Sr3ZrFeRuO9 (P3m1) by MACE-MPA-0 (machine-learned potential) => frequency of the lowest Γ-point optical mode (negative values denote imaginary frequencies) -82.59 cm-1
Rb2TeI6 (Fm-3m) by r2SCAN0 => calculated VBM–CBM gap 2.67 eV; vs measured: Rb2TeI6 (P4/mnc): optical gap 1.46 eV (300 K, diffuse reflectance)